Calculated properties

MgCu2Ge in Fm-3m was studied in LDA (VWN), where its DOS within ~0.2 eV of E_F equals 0.268 states/eV per atom and its mean Fermi velocity ⟨v_F⟩ equals 7.616 10⁵ m/s. CsCl-type MgPd was studied in optB88-vdW, where its DOS within ~0.2 eV of E_F equals 0.424 states/eV per atom. Within DFT (LDA), B11 TiAg in P4/nmm is found to have a DOS within ~0.2 eV of E_F of 0.484 states/eV per atom and a mean Fermi velocity ⟨v_F⟩ of 3.730 10⁵ m/s. TiAl3-type TlPd3 was studied in DFT-PBEsol, where its DOS within ~0.2 eV of E_F equals 0.405 states/eV per atom, its mean Fermi velocity ⟨v_F⟩ equals 6.504 10⁵ m/s, its G_VRH equals 46.67 GPa, its VRH Young's modulus equals 128.0 GPa, its elastic stiffness c11 equals 214.8 GPa and its elastic stiffness c12 equals 124.0 GPa. Within DFT-PBEsol, LiIrAl2 in Fm-3m (on the lattice of LiIrGa2) is found to have a DOS within ~0.2 eV of E_F of 0.392 states/eV per atom and a mean Fermi velocity ⟨v_F⟩ of 7.768 10⁵ m/s. Within DFT (r2SCAN), NiAs-type SnCu is found to have a DOS within ~0.2 eV of E_F of 0.299 states/eV per atom, a mean Fermi velocity ⟨v_F⟩ of 11.73 10⁵ m/s, a polarization-averaged intraband plasma energy of 8.306 eV, a Drude ħω_p (ab-plane component) of 8.609 eV, a c-axis Drude plasma frequency of 7.664 eV and a bulk resistivity × MFP, directional mean of 9.082 10⁻¹⁶ Ω m². rhombohedral NaTiSe2 in R-3m, no. 166 was studied in LAK, where its DOS within ~0.2 eV of E_F equals 0.325 states/eV per atom, its mean Fermi velocity ⟨v_F⟩ equals 2.445 10⁵ m/s, its electron spin polarization in an energy window around E_F equals 89.43 % and its maximum local spin moment equals 0.850 μB. As measured, CoSi2 (Fm-3m) has a plasma energy of 5.8 eV (optical). fluorite-type CoSi2 in Fm-3m, no. 225 was studied in DFT (r2SCAN), where its DOS within ~0.2 eV of E_F equals 0.319 states/eV per atom, its mean Fermi velocity ⟨v_F⟩ equals 7.954 10⁵ m/s, its polarization-averaged intraband plasma energy equals 6.560 eV and its bulk resistivity × MFP, directional mean equals 9.309 10⁻¹⁶ Ω m². Within WC, tetragonal VNb2CN2 in I4/mmm, no. 139 is found to have a DOS within ~0.2 eV of E_F of 0.536 states/eV per atom. Within DFT-PBEsol, trigonal WMoC in P3m1, no. 156 (on the lattice of HfMoC) is found to have a DOS within ~0.2 eV of E_F of 0.600 states/eV per atom, a mean Fermi velocity ⟨v_F⟩ of 5.533 10⁵ m/s, a polarization-averaged intraband plasma energy of 6.150 eV, a Drude ħω_p (ab-plane component) of 5.761 eV, a c-axis Drude plasma frequency of 6.863 eV and a bulk resistivity × MFP, directional mean of 8.081 10⁻¹⁶ Ω m². tetragonal AgTi3 in I4/mmm, no. 139 was studied in DFT-PBEsol, where its DOS within ~0.2 eV of E_F equals 1.460 states/eV per atom, its mean Fermi velocity ⟨v_F⟩ equals 2.003 10⁵ m/s, its polarization-averaged intraband plasma energy equals 3.658 eV, its Drude ħω_p (ab-plane component) equals 4.021 eV, its c-axis Drude plasma frequency equals 2.790 eV and its bulk resistivity × MFP, directional mean equals 9.808 10⁻¹⁶ Ω m². When unstrained In (I4/mmm) is measured, the plasma energy is 10.9 eV (unrestricted Drude plus two-Lorentz fit). body-centered tetragonal In (+0.5% biaxial strain in the (001) plane) was studied in DFT-PBEsol, where its DOS within ~0.2 eV of E_F equals 0.451 states/eV per atom, its mean Fermi velocity ⟨v_F⟩ equals 15.08 10⁵ m/s, its polarization-averaged intraband plasma energy equals 10.68 eV, its Drude ħω_p (ab-plane component) equals 10.84 eV, its c-axis Drude plasma frequency equals 10.37 eV and its bulk resistivity × MFP, directional mean equals 6.959 10⁻¹⁶ Ω m². hexagonal NiSe in P63/mmc, no. 194 was studied in DFT-PBEsol, where its DOS within ~0.2 eV of E_F equals 0.629 states/eV per atom, its mean Fermi velocity ⟨v_F⟩ equals 4.186 10⁵ m/s, its G_VRH equals 30.96 GPa, its VRH Young's modulus equals 86.41 GPa, its elastic stiffness c11 equals 189.9 GPa and its elastic stiffness c12 equals 130.0 GPa. trigonal Ru2RhNi in P3m1, no. 156 was studied in DFT (LDA), where its DOS within ~0.2 eV of E_F equals 1.141 states/eV per atom and its mean Fermi velocity ⟨v_F⟩ equals 3.526 10⁵ m/s. Experiment gives unstrained Al (Fm-3m) a plasma energy of 15 eV and a product of resistivity and mean free path of 7.6 10⁻¹⁶ Ω m² (single crystal, by Fuchs' model, residual resistivity against thickness). Al (+0.5% uniaxial strain along [110]) was studied in DFT-PBE, where its DOS within ~0.2 eV of E_F equals 0.385 states/eV per atom, its mean Fermi velocity ⟨v_F⟩ equals 14.92 10⁵ m/s, its polarization-averaged intraband plasma energy equals 12.44 eV and its bulk resistivity × MFP, directional mean equals 5.014 10⁻¹⁶ Ω m². Within DFT-PBEsol, Nb2C in P-3m1 is found to have a DOS within ~0.2 eV of E_F of 0.479 states/eV per atom, a mean Fermi velocity ⟨v_F⟩ of 3.000 10⁵ m/s, a polarization-averaged intraband plasma energy of 3.188 eV, a Drude ħω_p (ab-plane component) of 3.160 eV, a c-axis Drude plasma frequency of 3.244 eV and a bulk resistivity × MFP, directional mean of 19.48 10⁻¹⁶ Ω m². Within LAK, hexagonal Be in P63/mmc, no. 194 is found to have a DOS within ~0.2 eV of E_F of 0.063 states/eV per atom. Experimentally, TaC (Fm-3m) at ambient pressure has a plasma energy of 7.9 eV (fit to optical phase data). Within DFT (r2SCAN), cubic TaC (at 15 GPa) is found to have a DOS within ~0.2 eV of E_F of 0.289 states/eV per atom, a mean Fermi velocity ⟨v_F⟩ of 10.32 10⁵ m/s, a polarization-averaged intraband plasma energy of 8.679 eV and a bulk resistivity × MFP, directional mean of 6.819 10⁻¹⁶ Ω m². Within DFT (r2SCAN), hexagonal HfWRuC in P-6m2, no. 187 (on the lattice of HfWAlC) is found to have a DOS within ~0.2 eV of E_F of 0.483 states/eV per atom. Within DFT-PBE, tetragonal Ni2B in I4/mcm, no. 140 is found to have a DOS within ~0.2 eV of E_F of 0.635 states/eV per atom. When unstrained RuO2 (P42/mnm) is measured, the plasma energy is 5.22 eV (Drude term of Drude-Lorentz fit, bulk). rutile-type RuO2 (+1.5% uniaxial strain along [110]) was studied in DFT (r2SCAN), where its DOS within ~0.2 eV of E_F equals 0.508 states/eV per atom, its polarization-averaged intraband plasma energy equals 3.458 eV, its bulk resistivity × MFP, directional mean equals 13.41 10⁻¹⁶ Ω m², its energy relative to the unstrained structure equals 3.258 meV/atom and its uniaxial tensile stress (negative in compression) equals 6.649 GPa. NaCl-type LaTe was studied in DFT-PBE, where its DOS within ~0.2 eV of E_F equals 0.721 states/eV per atom, its mean Fermi velocity ⟨v_F⟩ equals 6.214 10⁵ m/s, its G_VRH equals 21.75 GPa, its VRH Young's modulus equals 57.69 GPa, its elastic stiffness c11 equals 139.9 GPa and its elastic stiffness c12 equals 12.98 GPa. Within DFT-PBEsol, beta-tin Si is found to have a DOS within ~0.2 eV of E_F of 0.353 states/eV per atom, a mean Fermi velocity ⟨v_F⟩ of 12.71 10⁵ m/s and a total energy with respect to the diamond structure of 187.8 meV/atom. tetragonal LiAlSi in P4/nmm, no. 129 was studied in PBE+D3(BJ), where its DOS within ~0.2 eV of E_F equals 0.165 states/eV per atom.